First-principles data

We ran DFT (PBEsol) on WZrO5 [#107] and found that its average electron effective mass is 0.42 m_0.
We ran PBE+U on Gd3Si2O8Cl [#15] and found that its mean atomic volume is 14 Å3/atom.
We ran SevenNet-l3i5 (machine-learned potential) on D023 Al3Zr (-2% (001) biaxial strain) and found that its total energy per atom referenced to zero strain is 7.334 meV per atom and its half-trace of the in-plane stress tensor (compression negative) is -3.555 GPa.
We ran DFT (PBEsol) on Ir2Co [#164] and found that its density of states within about 0.2 eV of the Fermi energy is 1.057 states/eV per atom, its Fermi-surface average of v_F is 4.629 10⁵ m/s, its near-E_F spin polarization is -17.67 % and its highest spin moment of any atom is 1.561 Bohr magnetons.
When CuLaOSe [#129] (uniaxial strain ε = +2% along [100]) is calculated with MACE-MPA-0+D3(BJ) (machine-learned potential), the total energy per atom referenced to zero strain is 2.473 meV per atom and the stress along the uniaxial loading direction (positive for tension) is 2.199 GPa.
We ran DFT (PBEsol) on Te [#221] and found that its mean atomic volume is 31 Å3/atom. Experiment gives Te (P3221) a volume of 33.77 Å³/atom (diffraction).
We ran DFT (r2SCAN) on L12 Pt3Mn and found that its density of states within about 0.2 eV of the Fermi energy is 0.716 states/eV per atom, its Fermi-surface average of v_F is 4.739 10⁵ m/s, its near-E_F spin polarization is 21.11 % and its highest spin moment of any atom is 4.045 Bohr magnetons. In experiments on it, the ordered moment is 3.6 μB (Cu3Au type, for Mn, 77 K, atomically ordered).
When CuMgO2 [#8] is calculated with DFT (LDA), the density of states within about 0.4 eV of the Fermi energy is 0.302 states/eV per atom, the near-E_F spin polarization is -86.79 % and the highest spin moment of any atom is 0.564 Bohr magnetons.
We ran MACE-MPA-0+D3(BJ) (machine-learned potential) on Al2ScLaO6 [#164] and found that its Voigt–Reuss–Hill shear modulus is 63.46 GPa, its VRH Young's modulus is 167.9 GPa, its elastic constant C11 is 194.4 GPa, its elastic constant C12 is 119.8 GPa, its elastic constant C13 is 138.4 GPa and its elastic constant C33 is 268.1 GPa.
When Cs2LiBiBr6 [P4/mmm] is calculated with DFT (PBE), the harmonic mean of the directional hole effective masses is 1.714 m_0.
We ran PBE0@PBE on wurtzite GaN and found that its computed band gap E_g is 3.9 eV. In the lab, it shows a band gap of 3.44 eV (2H, direct).
We ran DFT (PBEsol) on Pb2MnS3 [C2/m] (+1.6% biaxial strain in the (100) plane) and found that its a is 6.709 angstrom, its b-axis length is 3.989 angstrom, its unit-cell parameter c is 10.09 angstrom, its mass density is 6.957 g/cm3, its average nearest-neighbour interatomic distance is 2.745 angstrom and its shortest S–neighbor distance in the first coordination shell is 2.578 angstrom.